MgO was studied in HSEsol, where its theoretical band-gap energy equals 6.09 eV. In the lab, it shows a band gap of 7.5 eV (rocksalt, direct). TaInSr2O6 in P4/mmm was studied in DFT-PBE, where its mean atomic volume equals 14.2 Å³ per atom. In experiments on TaInSr2O6 (C2/m), the volume is 13.61 Å³/atom (diffraction). Within DFT-r2SCAN, K3B2Nb3O12 in P31m (remark: doubtful: two programs disagree under PBEsol) is found to have a theoretical largest eigenvalue gap in the neighborhood of the Fermi level of 2.895 eV and a theoretical gap between the highest occupied and lowest unoccupied levels of 2.895 eV. Within DFT (LDA), a Mo_i^0 center in MoP in Amm2 (under +2% of biaxial strain in the (10-10) plane, 32-atom cell) is found to have a DOS within ~0.4 eV of E_F of 0.484 states/eV per atom. Within DFT (LDA), a sheet of HfSnS3Se in Cm (1 layer) (remark: doubtful) is found to have a work function of 6.40 eV. A sheet of W4SeTe7 in Pm (1 layer) was studied in DFT (LDA), where its DOS within ~0.2 eV of E_F equals 0.204 states/eV per atom. The (010) surface of ZrP2 in Pnma (5.2 Å film) was studied in DFT-PBEsol, where its mean nearest-neighbour distance equals 2.341 Å, its slab thickness d between the centres of the outermost atoms equals 3.881 Å and its closest atom–atom distance equals 2.196 Å. Within PET-OMAD-S+D3(BJ) (machine-learned potential), Ga3AlIn2Sb2As4 in C2 is found to have a mean atomic volume of 25.6 Å³ per atom. The (11-20) facet of Cu3AuOS in R3m (6.6 Å film) was studied in DFT-PBE, where its E_surf equals 0.40 J m-2. Within DFT (LDA), a Ni_Cr center in CrZr2HfN4 in R3m (1 in 4) is found to have a DOS within ~0.4 eV of E_F of 0.346 states/eV per atom, a spin polarisation in the vicinity of the Fermi level of -3.99 %, a total spin moment per cell of 6.649 μB and a largest single-site spin moment (m_max) of 2.102 μB. Cu2Ni in Immm was studied in vdW-DF-cx, where its DOS within ~0.2 eV of E_F equals 0.590 states/eV per atom and its average band velocity magnitude at E_F equals 4.493 10⁵ m/s. Within DFT-PBEsol, a N_i^0 center in ordered Sc0.25In0.5Al0.25N in C2/m (32-atom cell) is found to have a total spin moment per cell of 1 μB and a largest single-site spin moment (m_max) of 0.244 μB. Within DFT-r2SCAN, ScGaO3 in R3c is found to have a theoretical band-gap energy of 4.59 eV. GeBiSbTe4 in R3m was studied in r2SCAN+rVV10 (remark: doubtful: it includes the strain energy of another functional's geometry), where its formation energy per atom equals -0.14 eV per atom. Within DFT-PBEsol, the (100) surface of W2MoSi6 in C2/m (17.6 Å film) is found to have a DOS within ~0.2 eV of E_F of 0.242 states/eV per atom. SnGeSi10 in Pm was studied in MACE-MPA-0 (machine-learned potential), where its incompressibility equals 81 GPa. Within PBE+D3(BJ), In substituting for Sn in TaSnSe4 in P2/m (1 in 4) is found to have an energy of substitution of 0.01 eV. Within DFT-PBEsol, the (001) facet of CuP2 in P2_1/c (3.4 Å film) is found to have a work function of 5.22 eV. The (001) facet of Cu2Co in I4/mmm (5.6 Å film) was studied in DFT-PBE, where its mean nearest-neighbour distance equals 2.497 Å, its slab thickness d between the centres of the outermost atoms equals 3.630 Å and its closest atom–atom distance equals 2.497 Å. Within DFT-PBE, Pb2PF in R-3m is found to have a lattice constant a of 4.162 Å, a c lattice constant of 18.77 Å, a calculated density of 8.216 g/cm³, a mean nearest-neighbour distance of 2.858 Å and a closest atom–atom distance of 2.848 Å. Within DFT-PBE, the (010) surface of HfZrO4 in Pc (15.9 Å film) is found to have an electron affinity χ of 3.46 eV. P substituting for S (site 3 of 4) in WMo3S8 in Pmm2 (1 in 16) was studied in DFT-PBE, where its theoretical largest eigenvalue gap in the neighborhood of the Fermi level equals 0.442 eV and its theoretical gap between the highest occupied and lowest unoccupied levels equals 0.000 eV. Within DFT-PBE, a slab cut parallel to the (110) plane of Y2Si2O7 (about 11 Å thick, with Se for the outermost O) is found to have a theoretical direct band gap of 4.133 eV. A B_C center (next to 2 Mo and 4 W) in ordered W0.5Mo0.5C in Pmm2 (1 in 16) was studied in DFT-r2SCAN, where its DOS within ~0.4 eV of E_F equals 0.221 states/eV per atom.